Computed values

Compound & Space group & Method & Atomic volume [Å3/atom] & measured \\
\hline
CdZnSSe & P3m1 & PBE & 24.8 & - \\
HfTiSi$_{2}$O$_{8}$ & Imm2 & PBEsol & 9.6 & - \\
1T-platinum ditelluride & - & SevenNet-l3i5 (machine-learned potential) & 26.1 & volume = 24.43 Å³/atom (diffraction) \\
WMoTe$_{4}$ & Pmn2$_{1}$ & PBE+D3(BJ) & 24.5 & - \\
SbGaSe$_{2}$Te & R3m & PBE+D3(BJ) & 25.0 & - \\
BaPtSb & P-6m2 & SevenNet-l3i5 (machine-learned potential) & 30.3 & - \\
Mg3ZnSeS3 & Cm & r²SCAN & 22.7 & - \\
In$_{2}$Ga$_{2}$AlSb$_{2}$As$_{3}$ & Cm & PBE & 28.4 & - \\
scheelite-type NaO$_{4}$I & I4$_{1}$/a & PET-MAD-S 1.6 (machine-learned potential) & 13.9 & volume = 14.18 Å³/atom (diffraction) \\
In$_{5}$P$_{3}$As$_{2}$ & Cm & PBE & 27.7 & - \\
Al$_{5}$AsP$_{2}$Sb$_{2}$ & P1 & PBE & 24.7 & - \\
V$_{3}$MoO$_{6}$ & R3 & PET-OMat-S (machine-learned potential) & 11.2 & - \\
GeCr$_{2}$SiTe$_{6}$ & R3 & PBE+D3(BJ) & 26.5 & - \\
InCu$_{3}$O$_{2}$ & R$\bar{3}$m & PBEsol & 15.2 & - \\
TiVC$_{2}$ & P4/mmm & SevenNet-l3i5 (machine-learned potential) & 9.6 & - \\
AlGaP$_{2}$ & P$\bar{4}$m2 & r²SCAN & 20.4 & - \\
InP (indium phosphide) & - & PET-OMat-S (machine-learned potential) & 26.5 & volume = 25.03 Å³/atom (diffraction) \\
HfSiO$_{4}$ (hafnium silicate) & Cmmm & PET-OMat-S+D3(BJ) (machine-learned potential) & 10.2 & HfSiO4 (I41/amd): volume = 10.73 Å³/atom (diffraction) \\
Ru & Fm-3m & PBEsol & 13.4 & Ru (P63/mmc): volume = 13.55 Å³/atom (diffraction) \\
SnSiS$_{2}$Se$_{2}$ & P1 & MACE-MPA-0 (machine-learned potential) & 28.2 & - \\
W$_{14}$TaMo & I$\bar{4}$2m & PBEsol & 16.0 & - \\
ScInAlGaN$_{4}$ & P2/m & SevenNet-0 (machine-learned potential) & 10.8 & - \\
WN & P63mc & MACE-MPA-0 (machine-learned potential) & 12.0 & WN (P-6m2): volume = 10.23 Å³/atom (diffraction) \\
InGa$_{2}$Al$_{3}$Sb$_{6}$ & C2 & PET-OMAD-S+D3(BJ) (machine-learned potential) & 28.7 & - \\
InGaAl2P3As & Cm & PET-OMat-S (machine-learned potential) & 22.8 & - \\
zinc-blende gallium nitride & - & PBEsol+D3(BJ) & 11.7 & GaN (P63mc): volume = 11.52 Å³/atom (diffraction) \\
LiGaC & F$\bar{4}$3m & LDA & 9.6 & - \\
La$_{2}$TaNbO$_{8}$ & C2 & PBEsol & 13.5 & - \\
GaAs (gallium arsenide) & - & PBE & 23.7 & volume = 22.59 Å³/atom (diffraction) \\
TiNbO4 & I-4m2 & PBE & 12.6 & - \\
full-Heusler Ni$_{2}$MnSn & - & PBE & 13.8 & volume = 13.91 Å³/atom (diffraction) \\
orthorhombic KO$_{4}$Cl & - & PET-MAD-S 1.6+D3(BJ) (machine-learned potential) & 14.5 & volume = 14.80 Å³/atom (120 K, diffraction) \\